Simulation summary

compound, space group, experimental value, method, theoretical energy gap [eV]
Zn2MgO3, P63mc, "Zn2MgO3 (alloy, P63mc): band gap = 3.99 eV (film, optical transmission)", hybrid DFT (HSE06), 3.1
OsRe3Zr2, R-3, -, DFT (r2SCAN), 0.0
BaHfB2O6, R-3c, -, an optimally tuned hybrid with spin-orbit coupling, 8.1
Ti3ZrNiMgO10, P2/m, -, hybrid DFT (HSE06), 3.5
calcium metavanadate (CaV2O6), C2/m, -, hybrid DFT (HSE06), 4.4
InMg6LiTe8, Imm2, -, r2SCAN+rVV10, 1.3
NbInO3, P4mm, -, hybrid DFT (HSE06), 0.6
Pt2IrZrSc2Sb3, Imm2, -, hybrid DFT (HSE06), 1.3
platinum(IV) sulfide (PtS2), R-3m, PtS2 (P-3m1): band gap = 0.95 eV (layer-type structure), HSE06+D3, 1.4
MgBaTe2, R-3m, -, DD-r2SCANH with spin-orbit coupling, 2.3
AlFeMnW, F-43m, -, hybrid DFT (HSE06), 0.3
InSnBr4, C2/m, -, DD-r2SCANH with spin-orbit coupling, 2.9